LDA predicts that a sheet of VF4 (P21/c) (1 layer) has a net spin moment of 0.20 μB per atom.
r²SCAN gives monoclinic HfTi$_2$VO$_8$ (P2, #3) a net spin moment of 0.08 μB per atom.
PBE predicts that the (11$\bar{2}$0) Bh CoPt surface (5.4 Å thin film) has a net spin moment of 1.18 μB per atom.
PBEsol gives rhombohedral SbTiO$_3$ (R3m, #160) a net spin moment of 0.17 μB per atom.
PBEsol predicts that hexagonal manganese telluride (P6$_3$/mmc, #194) has a net spin moment of 1.00 μB per atom.
PBE predicts that the (001) facet of C2/c clinoferrosilite (ferrous metasilicate) (5.0 Å thin film) has a net spin moment of 0.80 μB per atom.
RPBE gives the (110) tetragonal FeCu surface (P4/mmm, #123) (7.0 Å thin film) a net spin moment of 1.37 μB per atom.
PBE gives the (010) monoclinic Na$_2$CoRuO$_4$ surface (C2/m, #12) (4.5 Å thin film) (remark: doubtful) a net spin moment of 0.59 μB per atom.
AM05 predicts that the (001) B20 manganese monosilicide surface (P2$_1$3, #198) (4.5 Å thin film) has a net spin moment of 1.05 μB per atom.
PBEsol gives the (100) tetragonal NaMnSb surface (P4/nmm, #129) (4.3 Å thin film) (remark: not the ground state) a net spin moment of 1.28 μB per atom.
r²SCAN predicts that hexagonal gadolinium chloride has a net spin moment of 1.75 μB per atom. Experimentally, GdCl3 (P63/m) has a saturation moment per atom of 1.75 μB.
PBEsol predicts that the (010) orthorhombic CoAuInBi surface (Pmn2$_1$, #31) (14.2 Å thin film) has a net spin moment of 0.08 μB per atom.
PBEsol gives orthorhombic Mg$_3$FeSi$_2$O$_8$ (Pmc2$_1$, #26) a net spin moment of 0.29 μB per atom.
PBEsol gives the (001) surface of V4GaS8 (F-43m) (4.8 Å film) a net spin moment of 0.23 μB per atom.
r²SCAN+D3(BJ) predicts that the (100) orthorhombic Li$_2$VAlO$_4$ surface (Pmmn, #59) (10.1 Å thin film) has a net spin moment of 0.25 μB per atom.
optB86b-vdW gives MnCdV2O7 (C2) (remark: not the ground state) a net spin moment of 0.45 μB per atom.
vdW-DF-cx gives the (001) orthorhombic Fe$_3$Ni$_2$ surface (Immm, #71) (20.0 Å thin film) a net spin moment of 1.83 μB per atom.
rev-vdW-DF2 gives a two-dimensional (2D) nanosheet of tetragonal ordered MnSe$_{0.5}$Te$_{0.5}$ (P4mm, #99) (2 ML) a net spin moment of 0.71 μB per atom.
LDA predicts that a (110) film of Fe (about 14 Å thick) has a net spin moment of 2.14 μB per atom.
PBE predicts that orthorhombic Ti$_2$CrN$_3$ (Immm, #71) has a net spin moment of 0.31 μB per atom.
PBE gives trigonal MnFeTe$_2$ (P$\bar{3}$m1, #164) a net spin moment of 1.25 μB per atom.
PBE gives thortveitite-type manganese(II) pyrophosphate a net spin moment of 0.91 μB per atom.
HSE06 gives monoclinic chromium(III) chloride (C2/m, #12) a net spin moment of 0.75 μB per atom. As measured, CrCl3 (rhombohedral low-temperature phase, R-3) has a saturation moment per atom of 0.75 μB (in a saturating field, 2 K, magnetization).
r²SCAN gives orthorhombic ordered V$_2$CoNiSi$_{0.5}$Ge$_{1.5}$ (Fmm2, #42) a net spin moment of 0.17 μB per atom.